First-principles data

When Pt₄CoAl₅ in P4/mmm, tetragonal is calculated with r²SCAN+rVV10, the D(E) averaged from about 0.2 eV below to about 0.2 eV above EF is 0.307 states/eV per atom, the spin polarisation near the Fermi level is 5.19 % and the maximum local spin moment is 1.086 Bohr magnetons. We ran PBEsol on YbMn₂Ga₂ in I4/mmm, tetragonal (remark: not the ground state; 4f moments left out) and found that its D(E) averaged from about 0.2 eV below to about 0.2 eV above EF is 0.848 states/eV per atom, its spin polarisation near the Fermi level is -47.13 % and its maximum local spin moment is 2.616 Bohr magnetons. We ran SOGGA on Ni₂CuSn in Amm2, orthorhombic (with the lattice vectors of Ni₂AgSn) and found that its D(E) averaged from about 0.2 eV below to about 0.2 eV above EF is 0.734 states/eV per atom. When BaPbCoGe₂ in I4mm, tetragonal (with the lattice vectors of BaPbRhGe₂) is calculated with PBEsol, the D(E) averaged from about 0.2 eV below to about 0.2 eV above EF is 0.592 states/eV per atom. We ran optB88-vdW on NbSnPtS₆ in R3, rhombohedral and found that its D(E) averaged from about 0.2 eV below to about 0.2 eV above EF is 0.406 states/eV per atom. We ran r²SCAN+SOC on La2TaPt4Si3 in P-4m2 (on the lattice of Ca2TaPt4Si3) and found that its D(E) averaged from about 0.2 eV below to about 0.2 eV above EF is 0.606 states/eV per atom. When Zr₂HgGa in P4/mmm, tetragonal is calculated with LDA, the D(E) averaged from about 0.2 eV below to about 0.2 eV above EF is 0.762 states/eV per atom and the average electron speed at the Fermi level is 3.954 10⁵ m/s. We ran LAK on Ta₃Cr₅ in P4/mmm, tetragonal and found that its D(E) averaged from about 0.2 eV below to about 0.2 eV above EF is 0.598 states/eV per atom. We ran r2SCAN on ordered LaP₀.₂Sb₀.₈ in I4/mmm, tetragonal ((001) in-plane biaxial strain of +2.4%) and found that its D(E) averaged from about 0.2 eV below to about 0.2 eV above EF is 0.065 states/eV per atom, its energy relative to the unstrained structure is 16.30 meV per atom and its average in-plane stress (tensile positive) is 3.038 GPa. We ran BEEF-vdW on NiCuAl4 in C2/m and found that its D(E) averaged from about 0.2 eV below to about 0.2 eV above EF is 0.413 states/eV per atom. When Sn3Cd2SeTe4 in R3m is calculated with HSE06, the D(E) averaged from about 0.2 eV below to about 0.2 eV above EF is 0.043 states/eV per atom. We ran LDA on Ag3Cu in Pmmn and found that its D(E) averaged from about 0.2 eV below to about 0.2 eV above EF is 0.304 states/eV per atom. When BaCoZnAl in R3m, rhombohedral is calculated with LDA, the D(E) averaged from about 0.2 eV below to about 0.2 eV above EF is 0.769 states/eV per atom and the average electron speed at the Fermi level is 3.263 10⁵ m/s. We ran PBEsol on ordered Y₂S₀.₅Te₂.₅ in C2/m, monoclinic (with the lattice vectors of Sc₄STe₅) and found that its D(E) averaged from about 0.2 eV below to about 0.2 eV above EF is 0.338 states/eV per atom. When Fe3CoPdNi in P3m1 is calculated with HSE06, the D(E) averaged from about 0.2 eV below to about 0.2 eV above EF is 0.414 states/eV per atom, the spin polarisation near the Fermi level is -49.38 % and the maximum local spin moment is 3.200 Bohr magnetons. When Sc₄BP₂ in I4/mmm, tetragonal is calculated with PBEsol, the D(E) averaged from about 0.2 eV below to about 0.2 eV above EF is 0.605 states/eV per atom. When TiS₂ in R-3m, rhombohedral (at 3 GPa) is calculated with BEEF-vdW, the D(E) averaged from about 0.2 eV below to about 0.2 eV above EF is 0.141 states/eV per atom. When IrPt₄Al₅ in P4/mmm, tetragonal is calculated with LDA, the D(E) averaged from about 0.2 eV below to about 0.2 eV above EF is 0.377 states/eV per atom. We ran HSE06 on Ba₃BiO in Pm-3m, cubic ((111) in-plane biaxial strain of +2%) and found that its D(E) averaged from about 0.2 eV below to about 0.2 eV above EF is 0.497 states/eV per atom. We ran LDA on Ga4S4SeTe in C2/m (at 6 GPa) and found that its D(E) averaged from about 0.2 eV below to about 0.2 eV above EF is 0.400 states/eV per atom. We ran PBEsol on YAu in Cmcm, orthorhombic and found that its D(E) averaged from about 0.2 eV below to about 0.2 eV above EF is 0.699 states/eV per atom and its average electron speed at the Fermi level is 3.797 10⁵ m/s. When CoPtNi₂ in I-4m2, tetragonal is calculated with TM, the D(E) averaged from about 0.2 eV below to about 0.2 eV above EF is 1.122 states/eV per atom, the average electron speed at the Fermi level is 2.730 10⁵ m/s, the spin polarisation near the Fermi level is -69.14 % and the maximum local spin moment is 1.851 Bohr magnetons. When Bi₃Se₄ in R-3m, rhombohedral (+2% strain along [0001], no Poisson relaxation) is calculated with LDA, the D(E) averaged from about 0.2 eV below to about 0.2 eV above EF is 0.375 states/eV per atom. When Zr₂CoNi₃Ge₃ in Amm2, orthorhombic ((001) in-plane biaxial strain of +2%) is calculated with HSE06, the D(E) averaged from about 0.2 eV below to about 0.2 eV above EF is 0.436 states/eV per atom, the energy relative to the unstrained structure is 11.97 meV per atom and the average in-plane stress (tensile positive) is 6.621 GPa. We ran v2-sregTM on Na₂LiNiH₆ in Fm-3m, cubic and found that its D(E) averaged from about 0.2 eV below to about 0.2 eV above EF is 0.256 states/eV per atom. When Fe3Ge in Pm-3m (spins parallel) is calculated with SCAN+rVV10, the D(E) averaged from about 0.2 eV below to about 0.2 eV above EF is 0.432 states/eV per atom, the average electron speed at the Fermi level is 4.870 10⁵ m/s, the spin polarisation near the Fermi level is 16.28 % and the maximum local spin moment is 2.621 Bohr magnetons. In the lab, Fe3Ge (Pm-3m) shows an ordered moment of 2.2 μB (for Fe, by magnetisation measurements). When Mn₆GaGe in P4/mmm, tetragonal ((100) in-plane biaxial strain of -2%) is calculated with PBEsol, the D(E) averaged from about 0.2 eV below to about 0.2 eV above EF is 0.933 states/eV per atom, the spin polarisation near the Fermi level is -11.57 %, the maximum local spin moment is 2.768 Bohr magnetons, the energy relative to the unstrained structure is 5.165 meV per atom and the average in-plane stress (tensile positive) is -3.499 GPa. When zinc-blende Sn₀.₅Ge₀.₅ is calculated with r2SCAN, the D(E) averaged from about 0.2 eV below to about 0.2 eV above EF is 0.015 states/eV per atom and the ΔE relative to Amm2 is -250.9 meV per atom. We ran rMS-RPBEl on Ta₅WMn₄ in P4/mmm, tetragonal and found that its D(E) averaged from about 0.2 eV below to about 0.2 eV above EF is 0.491 states/eV per atom. When Hg₃Ag in Pmm2, orthorhombic (with the lattice vectors of Au₃Ag) is calculated with LDA, the D(E) averaged from about 0.2 eV below to about 0.2 eV above EF is 0.225 states/eV per atom. When Ru2CoAl in P4/mmm is calculated with optPBE-vdW, the D(E) averaged from about 0.2 eV below to about 0.2 eV above EF is 1.332 states/eV per atom, the average electron speed at the Fermi level is 2.398 10⁵ m/s, the spin polarisation near the Fermi level is -44.29 %, the polycrystalline shear modulus in the Voigt-Reuss-Hill approximation is 96.77 GPa, the VRH-averaged elastic modulus E is 252.8 GPa and the elastic tensor component C11 is 367.6 GPa. When Zr6RuIn2 in P-62m is calculated with HSEsol, the D(E) averaged from about 0.2 eV below to about 0.2 eV above EF is 0.887 states/eV per atom, the polycrystalline shear modulus in the Voigt-Reuss-Hill approximation is 44.96 GPa, the VRH-averaged elastic modulus E is 119.0 GPa, the elastic tensor component C11 is 169.2 GPa, the elastic tensor component C12 is 100.5 GPa and the elastic tensor component C13 is 73.75 GPa.